First-principles data

Ni₃Sn₂Bi₂ [No. 8], (010) biaxial strain, ε = -3%
functional: DFT (PBEsol)
cell volume per atom: 18 Å³ per atom

B₃Al₃PSb₅ [No. 156]
functional: PET-MAD-S 1.6 (machine-learned potential)
cell volume per atom: 22 Å³ per atom

BiS₂ [No. 12], uniaxial strain ∥ [100]: +1.6%
functional: DFT (PBEsol)
cell volume per atom: 23 Å³ per atom

BaSrTi2O6 [R3m]
functional: DFT (PBE)
cell volume per atom: 13 Å³ per atom

WNb2CN2 [Immm]
functional: DFT (PBEsol)
cell volume per atom: 11 Å³ per atom

TaTiO₄ [No. 65]
functional: DFT (PBEsol)
cell volume per atom: 11 Å³ per atom

demicheleite-(Cl) (BiSCl) [Pnma], +3% uniaxial strain along [010]
functional: PBE+D3(BJ)
cell volume per atom: 25 Å³ per atom
expt.: unstrained BiSCl (Pnma): volume 25.33 Å³/atom (diffraction)

SnSe [No. 63], uniaxial strain ∥ [100]: -1%
functional: rVV10
cell volume per atom: 28 Å³ per atom
expt.: unstrained SnSe (Fm-3m): volume 27.27 Å³/atom (diffraction)